Computed values

With MACE-MPA-0 (machine-learned potential), we obtain for TaCuAgAl (No. 216) a volume of 15.4 Å³ per atom.
Calculations on BaCaAg2As2 (No. 164) (+0.75% uniaxial strain along [11-20]) with BEEF-vdW yield a volume of 26.1 Å³ per atom.
With PBEsol, we obtain for α-Ta (-0.5% biaxial strain in the (111) plane) a volume of 17.6 Å³ per atom. Experiment gives unstrained Ta (Im-3m) a volume of 18.06 Å³/atom (diffraction).
With r2SCAN, we obtain for Ni2AgCu5 (No. 25) a volume of 11.9 Å³ per atom.
With EAM (force field), we obtain for bcc Fe (Im-3m) (+1% biaxial strain in the (110) plane) a volume of 11.8 Å³ per atom. Measurements on unstrained Fe (Im-3m) find a volume of 11.64 Å³/atom (10 K, diffraction).
With rev-vdW-DF2, we obtain for NbMoTe4 (No. 164) (+1% biaxial strain in the (0001) plane) a volume of 26.3 Å³ per atom.
Calculations on C4H5BrN2O (No. 2) (-3% biaxial strain in the (001) plane) with rVV10 yield a volume of 10.6 Å³ per atom. When unstrained C4H5BrN2O (P-1) is measured, the volume is 11.53 Å³/atom (293 K, diffraction).
Calculations on Y2Cu3Al (No. 166) with optPBE-vdW yield a volume of 18.1 Å³ per atom.
With PET-OMat-S (machine-learned potential), we obtain for Ta8Co3NiAl12 (R-3m) a volume of 14.8 Å³ per atom.
Calculations on Sc5PtAg4 (P4/mmm) with r2SCAN yield a volume of 19.4 Å³ per atom.
With PET-OMAD-S (machine-learned potential), we obtain for NiPtBi3 (No. 11) (at 4 GPa) a volume of 21.8 Å³ per atom.
Calculations on Sb2Te3 (No. 109) with PET-OMat-S (machine-learned potential) yield a volume of 38.3 Å³ per atom. When Sb2Te3 (R-3m) is measured, the volume is 31.97 Å³/atom (302 K, diffraction).
With SevenNet-l3i5 (machine-learned potential), we obtain for Bi6O8S (No. 148) (at 2.5 GPa) a volume of 17.3 Å³ per atom.
With r2SCAN+rVV10, we obtain for A7 P (-2% biaxial strain in the (0001) plane) a volume of 15.5 Å³ per atom. When unstrained P (Cmce) is measured, the volume is 19.03 Å³/atom (293 K, diffraction).
With PBEsol, we obtain for Zn4STe3 (No. 160) a volume of 25.7 Å³ per atom.
Calculations on CaLaGaSn (No. 38) with PBEsol yield a volume of 28.4 Å³ per atom.